NdPO4 [P6222]; r2SCAN (remark: 4f moments left out); magnetic moment per atom: 0.00 Bohr magnetons per atom
PtSbTh [P6$_3$mc, #186]; r2SCAN; calculated density: 12.13 g/cm³; E$_{hull}$ (compound itself excluded from the hull): 126 meV/atom; energy of cohesion: 5.86 eV atom⁻¹; density of states at the Fermi level: 0.48 per eV per atom
RbTcO3 [Pm-3m]; r2SCAN; magnetic moment per atom: 0.00 Bohr magnetons per atom
As$_5$Sr$_2$Y$_5$ [I4/mmm, #139]; r2SCAN+rVV10; largest local moment: 0.04 μB; saturation magnetic polarisation J$_s$: 0.03 T; abs(P(E$_F$)): 52 %
O$_8$Sb$_2$TiW [P1, #1]; r2SCAN, static, by perturbation theory; powder-averaged static SHG coefficient: 12.32 pm/V; maximum static SHG coefficient for parallel polarizations: 26.60 pm/V
AgCuSe [P4/nmm, #129]; r2SCAN; volume: 17.6 Å³ per atom [experimental value: AgCuSe (Pmmn): volume 17.57 Å³/atom (diffraction)]
BaBiI [P4/nmm, #129]; r2SCAN+rVV10; computed band gap: 0.00 eV
RhSb [P6$_3$/mmc, #194]; r2SCAN+rVV10; computed band gap: 0.00 eV
YbMg4Cu [P-62m]; r2SCAN; magnetic moment per atom: 0.00 Bohr magnetons per atom
SrMg2MoN4 [I-42m]; HSE06; computed lowest direct bandgap: 3.42 eV
P$_2$Se$_6$Sn [R3, #146]; r2SCAN+rVV10; calculated density: 4.64 g/cm³; energy of cohesion: 3.21 eV atom⁻¹
Sr2Cd3O5 [R3m]; r2SCAN with independent particles and r2SCAN's gap, where absorption reaches 1 per μm (remark: by direct transitions alone, 0.12 eV above the indirect gap); optical absorption edge taken at α = 1 μm⁻¹: 1.16 eV
BaCs$_3$HTe$_2$ [I4mm, #107]; r2SCAN; volume: 42.2 Å³ per atom
F$_6$NO$_2$P [Cmmm, #65]; optB86b-vdW; formation energy from the elements: -1.89 eV atom⁻¹
2H-CdI2 [P-3m1]; r2SCAN+rVV10; volume: 35.9 Å³ per atom [experimental value: CdI2 (P3m1): volume 35.45 Å³/atom (diffraction)]
F$_2$I$_4$W [I4/m, #87]; r2SCAN+rVV10; magnetic moment per atom: 0.00 Bohr magnetons per atom
CaLiSb [P$\bar{6}$2m, #189]; HSE06; computed band gap: 1.52 eV
CaLi$_2$Mg$_2$Tl$_5$ [P4/mmm, #123], wavelength: 300, thickness: 10; PBEsol, for the best-conducting or the mean polarisation; first plasmon energy E$_p$ (best-conducting or mean polarisation): 10.21 eV
CoH$_6$Th [R$\bar{3}$m, #166]; r2SCAN; largest local moment: 0.70 μB; saturation magnetic polarisation J$_s$: 0.17 T; abs(P(E$_F$)): 100 %; energy gain of the FM state over the most stable alternative spin configuration: 36 meV per magnetic atom
ClInO [Pmmn, #59]; rev-vdW-DF2; formation energy from the elements: -1.51 eV atom⁻¹
AgIP$_8$ [Pc, #7]; r2SCAN; formation energy from the elements: -0.03 eV atom⁻¹
pyrite-type RhSe2 [Pa-3]; PBEsol; clean-limit coherence length: 26 nm; λ × mean-squared phonon energy: 267 meV²; superconducting gap variation over the Fermi surface: 73 %; London magnetic penetration depth of the defect-free crystal: 68 nm; logarithmic average phonon frequency ω$_{log}$: 13.7 meV
AcPdSn [Imm2, #44]; r2SCAN; volume: 26.9 Å³ per atom
NaZr2N3 [P-3m1]; r2SCAN (remark: without LO-TO splitting); highest phonon wavenumber at q = 0 (without LO–TO splitting): 629 1/cm
Cl$_3$InPb [R3c, #161]; r2SCAN; volume: 31.7 Å³ per atom
Rb2BiSe6 [R-3]; r2SCAN+rVV10, for the best-conducting or the mean polarisation (remark: above a zero of ε1 at 0.42 eV that is too damped to count); first plasmon energy E$_p$ (best-conducting or mean polarisation): 7.52 eV
AuCl$_4$Tl [C2/c, #15]; r2SCAN; high-frequency relative permittivity: 4.18
MgSnSb2Br4 [P3m1]; a calculation of effective masses (r2SCAN on HSE06+D3's structure, without spin-orbit coupling); ⟨m$_h$*⟩: 0.45 m₀; DOS effective mass of electrons m$_{de}$: 2.74 m₀; lightest principal electron mass: 0.53 m₀; largest principal value of the conduction-band effective mass tensor: 2.41 m₀; CB to CB+1 separation ΔE at the CBM k-point: 0.78 eV; valence-band DOS effective mass: 1.24 m₀
AlNb$_2$O$_{14}$P$_3$ [P1, #1]; r2SCAN (remark: without LO-TO splitting); highest phonon wavenumber at q = 0 (without LO–TO splitting): 1234 1/cm
LaRh2Ga2 [P4/nmm]; r2SCAN+rVV10, from the Fermi surface; average plasma frequency: 3.78 eV
HK$_2$NbO$_4$ [P2$_1$, #4]; r2SCAN; volume: 13.3 Å³ per atom
BiCl$_2$NTi$_2$ [P$\bar{3}$m1, #164]; optB86b-vdW; computed band gap: 0.00 eV